First-principles data

When Sr3HfTi2O9 [P4/mmm] is calculated with GGA-PBE, the computed VBM–CBM gap is 1.86 eV.
We ran HSE on Ga4PAsSb2 [Cm, #8] (under biaxial strain of +0.8% in the (001) plane) and found that its computed VBM–CBM gap is 1.01 eV.
We ran HSE06@PBE on Ga8P3As5 [P2, #3] (uniaxial strain ∥ [100]: -0.75%) and found that its computed VBM–CBM gap is 1.76 eV.
When NbCsF6 [R-3, #148] is calculated with GW (G₀W₀@PBE), the computed VBM–CBM gap is 9.61 eV.
We ran HSE on SnGe4SeTe4 [Cm, #8] and found that its computed VBM–CBM gap is 0.74 eV.
We ran GGA-PBEsol on SnGaZn3Pt3 [Amm2, #38] and found that its computed VBM–CBM gap is 0.00 eV.
We ran HSE on a two-dimensional crystal of Bi2MnTe4 and found that its computed VBM–CBM gap is 1.47 eV.
When NbPb2ScO6 [Pmm2, #25] (under biaxial strain of -1.5% in the (010) plane) is calculated with B3LYP, the computed VBM–CBM gap is 3.89 eV. As measured, unstrained NbPb2ScO6 (alloy, Pm-3m) has a band gap of 3.2 eV (optical absorption edge).
When SrC2N2S2 [C2/c, #15] is calculated with HSE06@PBE, the computed VBM–CBM gap is 5.01 eV.
We ran GGA-PBE on ReMoC2Te2 [P2/m, #10] (lattice fixed to that of MoReC2Se2) and found that its computed VBM–CBM gap is 0.00 eV.
We ran SCAN on Ni2LuSi2 [I4/mmm, #139] (lattice fixed to that of LuPt2Si2) and found that its computed VBM–CBM gap is 0.00 eV.
We ran r²SCAN+SOC on a two-dimensional crystal of Mo2Te3S (strained +1.2% along both in-plane axes) and found that its computed VBM–CBM gap is 0.91 eV.